Simulation summary

| Formula | Space group | Case | Method | Remark | Result | lab value |
|---|---|---|---|---|---|---|
| Hf2S3Se | - | 2D sheet | GGA-PBEsol | doubtful | electron affinity 5.43 eV | - |
| Zr2FeCo3 | R-3m | - | GGA-PBEsol | - | calculated band gap 0.00 eV | - |
| YGaN2 | R-3m | - | PET-OMAD-S+D3(BJ) (machine-learned potential) | doubtful: the cell is unstable against strain in DFT | K0 181 GPa | - |
| NbMoN2 | P-6m2 | pressure: 2.5 GPa | GGA-PBEsol | - | volume 10.1 A^3/atom | - |
| TiMoS5 | Pmn2_1 | pressure: 3 GPa | GGA-PBE | - | volume 21.0 A^3/atom | - |
| CuPt-ordered In2PAs | R3m | ε_biax = +3% in the (10-10) plane, all other strains zero | r²SCAN | - | nearest-neighbor distance averaged over all atoms 2.626 Å; shortest As–X distance (X in the first shell) 2.654 Å; longest center-to-vertex distance in the As coordination polyhedron 2.709 Å | - |
| MnPd2Sb | P4/mmm | ferromagnetic | PW91 | - | electronic DOS in a window of about ±0.4 eV centered on the Fermi energy 0.654 states/eV per atom; spin polarization near EF -10.74 %; largest local spin magnetic moment μ_spin 3.975 Bohr magnetons | MnPd2Sb (Fm-3m): ordered moment = 4.4 μB (for Mn, magnetic and neutron diffraction study) |
| A-type yttrium sesquioxide | - | - | GGA-PBEsol | - | cell parameter a 3.637 Å; c lattice constant 5.783 Å; theoretical density 5.660 g cm⁻³; nearest-neighbor distance averaged over all atoms 2.257 Å | Y2O3 (cubic, Mn2O3 type, Ia-3): density = 5.01 g/cm³ (X-ray cell dimensions) |